First-principles data

trigonal HfWC [P3m1, no. 156]; PBEsol (remark: without LO-TO splitting); highest Γ-point phonon frequency: 660 cm-1
In2GaP3 [I-4m2], S substituting for P (next to 4 In), 1 in 15; PBEsol; energy of substitution: 0.12 eV
hexagonal RuIr(11-20) surface [P-6m2, no. 187], d_slab = 5.5 Å; PBEsol; work function: 4.87 eV
rhombohedral SiSn [R-3m, no. 166], substitutional Sb on the Si site (Sb_Si), substitution level 1/14; PBEsol; length of lattice vector a: 4.242 Å; lattice constant c: 21.07 Å; average of the 4 shortest interatomic distances from the doping site: 2.806 Å; relative change in volume per atom: 2.438 %
cubic In3GaSb4 [P-43m, no. 215]; PET-OMAD-S (machine-learned potential); Voigt–Reuss–Hill shear modulus: 21.32 GPa; VRH Young's modulus: 54.75 GPa; frequency of the highest optical mode at Γ in the computed cell: 190.8 cm-1; energy of mixing ΔE_mix (reference states: InSb and GaSb, both in space group F-43m): 9.75 meV per atom; VRH Poisson's ratio: 0.284; empirically estimated Vickers hardness: 3.219 GPa
Zn6S4SeTe [P3m1], neutral Zn vacancy (site 3 of 6), 36-atom cell; PBEsol; average outward movement of the atoms coordinating the defect site: -0.054 Å; maximum host-atom displacement: 0.225 Å
orthorhombic Pt3CoSi4 [Cmc2_1, no. 36]; PBE; heat of formation: -0.62 eV/atom
trigonal In2GaSb3 [P3m1, no. 156]; PET-OMat-S (machine-learned potential); elastic stiffness constant C44: 16.51 GPa
tetragonal argentic oxide [P4_2/mmc, no. 131]; PBEsol; density of states N(E) averaged over approximately EF ± 0.4 eV: 0.482 states/eV per atom
tetragonal VTaC2(110) surface [P4/mmm, no. 123], d_slab = 4.4 Å; SevenNet-0 (machine-learned potential); surface formation energy: 1.17 J/m2
B2 cobalt monoaluminide(110) surface, d_slab = 12.0 Å; PBEsol; work function: 4.95 eV
monoclinic W2MoSi3Ge3 [C2, no. 5]; HSE06 (remark: doubtful: it includes the strain energy of another functional's geometry); energy of mixing ΔE_mix (reference states: W2MoSi6 and W2MoGe6, both in space group C222): 30.75 meV per atom
wurtzite indium monoarsenide(10-10) surface [P6_3mc, no. 186], d_slab = 7.4 Å; PET-OMAD-S+D3(BJ) (machine-learned potential); surface formation energy: 0.70 J/m2; vs observed: InAs (F-43m): surface energy = 0.43 J/m² (single crystal, (110) face, indentation)
Rb2PtC2 [P-3m1], (11-20) surface, 5.5 Å film; PBEsol; ionisation energy: 1.21 eV
monoclinic ThTe2I2 [C2/m, no. 12]; r2SCAN+D3(BJ); heat of formation: -1.33 eV/atom
HfGeO4 [C2/c], neutral Ge vacancy, 24-atom cell; LDA; total magnetization of the cell: 4 μ_B; maximum spin magnetic moment on a single atom: 0.441 μ_B
orthorhombic zinc orthosilicate(010) surface [Pbam, no. 55], d_slab = 9.4 Å; PBE0; theoretical band gap Eg: 4.59 eV; vs observed: bulk Zn2SiO4 (willemite, R-3): band gap = 5.4 eV
orthorhombic Mg4ZnO5 [Immm, no. 71]; MACE-MPA-0 (machine-learned potential); bulk modulus K: 153 GPa
hexagonal HfZrN2 [P-6m2, no. 187]; PBEsol; density of states N(E) averaged over approximately EF ± 0.2 eV: 0.259 states/eV per atom
trigonal C2Si(11-20) surface [P3m1, no. 156], d_slab = 5.9 Å; HSE03; ionisation energy: 5.36 eV
orthorhombic zinc selenite [Pnma, no. 62]; SevenNet-0 (machine-learned potential); volume: 12.0 Å³/atom; vs observed: ZnSeO3 (Pbca): volume = 13.40 Å³/atom (diffraction)
GaAl2NAs2 [Imm2], neutral Ga vacancy, 30-atom cell; SCAN; density of states N(E) averaged over approximately EF ± 0.4 eV: 0.130 states/eV per atom
TiSi [Cmmm], (010) surface, 6.2 Å film; r2SCAN; mean NN distance: 2.639 Å; slab thickness d between the centres of the outermost atoms: 4.146 Å; shortest interatomic contact: 2.638 Å
LaZnSbO [P4/nmm], (100) surface, 6.3 Å film; HSEsol (remark: doubtful: the step to a band edge, which was taken from another method's bands, may not hold here); theoretical band gap Eg: 0.67 eV
monoclinic Ta7NbC8 [C2/m, no. 12], neutral vacant C site (Va_C) (site 3 of 4), 32 atoms per supercell, pure elements as reference; PBE; ΔEf: 0.57 eV
tetragonal WGeSi [I4mm, no. 107], substitutional Al on the Si site (Al_Si), substitution level 1/9; PBEsol; length of lattice vector a: 3.259 Å; lattice constant c: 8.043 Å; average of the 10 shortest interatomic distances from the doping site: 2.684 Å; relative change in volume per atom: 0.498 %
SrAlSi [P-6m2], neutral Al-on-Si antisite, 24-atom cell; PBEsol; density of states N(E) averaged over approximately EF ± 0.4 eV: 0.392 states/eV per atom
monoclinic GeSi2N4 [Pm, no. 6], neutral vacant N site (Va_N) (site 2 of 8), simulation box of 28 atoms; PBE; average outward movement of the atoms coordinating the defect site: -0.086 Å; maximum host-atom displacement: 0.388 Å
Ge4SSeTe2 [Pm]; r2SCAN (remark: doubtful: the gap is so narrow that the bands may be inverted); electron band mass: 0.18 m_0
hexagonal TiRh(11-20) surface [P-6m2, no. 187], d_slab = 10.0 Å; PBE (remark: doubtful: it includes the strain energy of another functional's geometry); surface formation energy: 1.64 J/m2
orthorhombic Ca2GaSb(010) surface [Amm2, no. 38], d_slab = 6.9 Å; PBEsol; theoretical band gap Eg: 0.00 eV
1T-hafnium(IV) sulfide [P-3m1, no. 164]; vdW-DF2; theoretical min. direct gap: 1.821 eV